First-principles data

According to DFT (PBEsol), KZnLuH6 [P3m1] has a mean atomic volume of 9.9 Å3/atom.
At the DFT (PBEsol) level, CCrNb [P3m1, trigonal] shows a calculated band-gap energy of 0.00 eV.
According to DFT (PBEsol), HfSi4Ti2W [Pm, monoclinic] (ε_biax = +3% in the (001) plane) has a density of states within about 0.2 eV of the Fermi energy of 0.637 states/eV per atom, an energy relative to the unstrained structure of 23.36 meV/atom and a mean biaxial stress (tension positive) of 8.062 GPa.
According to DFT (PBE), antiferrodistortive strontium titanate has a mean atomic volume of 12.2 Å3/atom. Experiment gives it a volume of 11.84 Å³/atom (diffraction).
At the r2SCAN meta-GGA level, AlLu2Mg [Fm-3m, cubic] shows a mean atomic volume of 23.0 Å3/atom.
At the DFT (PBEsol) level, Cs2SnGeI6 [P4/m] (remark: without LO-TO splitting) shows a highest phonon wavenumber at q = 0 (without LO–TO splitting) of 125 cm-1.
At the DFT (PBE) level, Ag5AlLa2 [R-3m, rhombohedral] shows a density of states within about 0.2 eV of the Fermi energy of 0.558 states/eV per atom.
According to PBE+SOC, a sheet of PbBi2Se4 has a calculated band-gap energy of 0.54 eV.
According to PBE+D3, bcc arsenic has a density of states within about 0.4 eV of the Fermi energy of 0.535 states/eV per atom and a ΔE relative to Pm-3m of 355.0 meV/atom.
At the r2SCAN meta-GGA level, Ba2HfO6Zr [P4/mmm, tetragonal] shows a formation enthalpy of -3.63 eV/atom.
According to DFT (PBE), NiAl3 (nickel trialuminide) [R-3m, rhombohedral] (+1.5% biaxial (0001) strain at constant perpendicular cell length) (remark: doubtful) has a mean carrier speed at the Fermi energy of 6.480 10⁵ m/s.
At the DFT (PBEsol) level, PdPtSi [F-43m, cubic] shows a formation enthalpy of -0.72 eV/atom.